Simulation summary

MACE-MPA-0 (machine-learned potential) gives hexagonal Sb2AlP3 (P-6m2, hexagonal) a volume per atom of 25.6 Å^3/atom.
DFT-PBE gives GeSb2S4 (I-4m2) (at 0.5 GPa) a volume per atom of 23.3 Å^3/atom.
PET-OMAD-S (machine-learned potential) gives monoclinic indium gallium oxide InGaO3 (Cm, monoclinic) (ε_[010] = -1.5%, uniaxial) a volume per atom of 11.9 Å^3/atom. As measured, unstrained InGaO3 (P63/mmc) has a volume of 11.42 Å³/atom (diffraction).
DFT-PBEsol gives trigonal lanthanum yttrium oxide LaYO3 (P3m1, trigonal) (at 20 GPa) a volume per atom of 12.9 Å^3/atom.
DFT-r2SCAN predicts that trigonal InSbO4 (P3121, trigonal) has a volume per atom of 16.6 Å^3/atom.
PW91 gives Nb2Ta3Ru3 (R-3m) (at 3 GPa) a volume per atom of 16.7 Å^3/atom.
DFT-PBE predicts that monoclinic Ga2Al3P2As3 (Cm, monoclinic) has a volume per atom of 22.5 Å^3/atom.
PET-OMAD-S (machine-learned potential) predicts that orthorhombic Cs2SnBr2I4 (Imm2, orthorhombic) (ε_[001] = -1.6%, uniaxial) has a volume per atom of 40.3 Å^3/atom.
MACE-MPA-0+D3(BJ) (machine-learned potential) predicts that orthorhombic ordered In0.5Ga0.5P (Pmn21, orthorhombic) (ε_[100] = -1%, uniaxial) has a volume per atom of 22.9 Å^3/atom.
PET-OMAD-S (machine-learned potential) gives hexagonal Si3Sb4 (P63/m, hexagonal) (ε_[1-100] = -3%, uniaxial) a volume per atom of 30.9 Å^3/atom.
DFT (LDA) gives Mo a volume per atom of 15.0 Å^3/atom. In experiments on it, the volume is 15.57 Å³/atom (diffraction).
DFT-r2SCAN gives Sn2STe (P4/mmm) a volume per atom of 28.8 Å^3/atom.
RPBE gives MgCuZn2O4 (Pm) a volume per atom of 12.7 Å^3/atom.
DFT-PBEsol gives 4H hexagonal Ag a volume per atom of 16.7 Å^3/atom. Experimentally, it has a volume of 18.04 Å³/atom (diffraction).
SevenNet-l3i5 (machine-learned potential) gives monoclinic indium gallium aluminum oxide InGa2AlO6 (Cm, monoclinic) (under biaxial strain of +1.5% in the (100) plane) a volume per atom of 11.7 Å^3/atom.
MACE-MPA-0 (machine-learned potential) gives rhombohedral tantalum antimonide Ta3Sb2 (R-3m, rhombohedral) a volume per atom of 20.6 Å^3/atom.